First-principles data

PBE gives MnP$_4$ (I4/mmm) (starting from the Immm structure) (remark: not the ground state) a mean atomic volume of 15 Å3/atom. In the lab, MnP4 (P-1) shows a volume of 14.60 Å³/atom (diffraction).
PET-MAD-S 1.6 (machine-learned potential) gives TiTaNbN$_3$ (C2/c) a frequency of the highest optical mode at Γ in the computed cell of 584.9 cm-1 and a total-energy difference E − E(ordered Imm2) of -2.818 meV atom⁻¹.
PBE predicts that LaCu2Si2 (I4/mmm) (+4.5% uniaxial strain along [110], other dimensions held) has a DOS near E$_F$ (about ±0.2 eV) of 0.304 states/eV per atom.
LDA predicts that Hf$_4$Ta (P$\bar{3}$m1) (at a pressure of 0.5 GPa) has a lattice parameter along the a axis of 3.057 angstrom, a unit cell dimension c of 24.77 angstrom, a density of 14.83 g/cm³, a ⟨d$_{NN}$⟩ of 3.018 angstrom and an average of the 12 shortest interatomic distances from the Ta site of 3.008 angstrom.
HSE06 predicts that CuCl (I4$_1$/amd) has a calculated minimum direct energy gap of 2.755 eV. As measured, CuCl (F-43m) has a band gap of 3.3 eV.
PBE+D3(BJ) predicts that NbPCl (P$\bar{6}$m2) (at a pressure of 1.5 GPa) has a DOS near E$_F$ (about ±0.4 eV) of 0.626 states/eV per atom.
PBEsol gives Li$_2$TaNbO$_6$ (R$\bar{3}$) a directionally averaged hole effective mass (harmonic mean) of 1.780 m₀.
r2SCAN predicts that SnSi$_3$C$_2$Ge$_2$ (Pmm2) ((001) plane strained biaxially by +2.4%, remaining dimensions unchanged) (remark: doubtful) has an energy relative to the unstrained structure of 13.60 meV atom⁻¹.
PBE predicts that InGaS3 (R3c) (+4.5% shear strain between [11-20] and [1-100]) has a ⟨d$_{NN}$⟩ of 2.420 angstrom, a min. Ga–1NN distance of 2.364 angstrom and a longest Ga bond length in the first coordination shell of 2.766 angstrom.
GW (G0W0 from PBE) gives YScAlN$_3$ (P3m1) (biaxially strained by +0.5% in the (0001) plane) a calculated E$_g$ of 1.1 eV.
r2SCAN gives SMoO$_6$ (P4/mbm) a density of 4.342 g/cm³, a ⟨d$_{NN}$⟩ of 1.743 angstrom, a lattice parameter along the a axis of 4.957 angstrom, a unit cell dimension c of 6.974 angstrom and an average of the 6 shortest interatomic distances from the S site of 1.735 angstrom.
PBE+D3 predicts that MgZn$_3$O$_4$ (Pm) (applied [100]–[001] shear of +4.5%) has a calculated minimum direct energy gap of 1.257 eV. As measured, MgZn3O4 (alloy, P63mc) has a band gap of 3.83 eV (film, optical absorption).